crystal	space group	theory	result	experimental value
Cr2TeO6	P42/mnm	r2SCAN+rVV10	computed least direct gap 1.73 eV	-
TlRhKH7	Cm	HSE06	computed least direct gap 3.38 eV	-
Mn2CsAsPo	C2/m	r2SCAN+rVV10	computed least direct gap 1.47 eV	-
orthorhombic HfSrO3	Pnma	r²SCAN	computed least direct gap 4.77 eV	HfSrO3 (Pnma): band gap 6.1 eV (film, spectroscopic ellipsometry)
Cd2RaAs2	P-3m1	HSEsol	computed least direct gap 0.68 eV; computed band gap with spin-orbit coupling 0.55 eV; density 7.19 g/cm³; energy above competing phases -88 meV/atom	-
CuLaSrO4	I4mm	HSE06	computed least direct gap 2.05 eV; density 6.44 g/cm³; energy above competing phases 55 meV/atom	-
BaP2N4	F-43m	r²SCAN	computed least direct gap 2.88 eV	-
orthorhombic GaLuO3	-	HSE06	computed least direct gap 5.72 eV; density 9.08 g/cm³; energy above competing phases 48 meV/atom	GaLuO3 (phase not stated): density 8.8 g/cm³
Sn4TlRb2	I4mm	PBE	computed least direct gap 1.11 eV	-
SnMgF4	P63mc	PBE	computed least direct gap 4.90 eV	-
cubic WAg2O4	-	HSE06	computed least direct gap 3.29 eV	band gap 3.21 eV (powder, diffuse reflectance)
V2LiO4	P41	r2SCAN+U	computed least direct gap 0.34 eV	-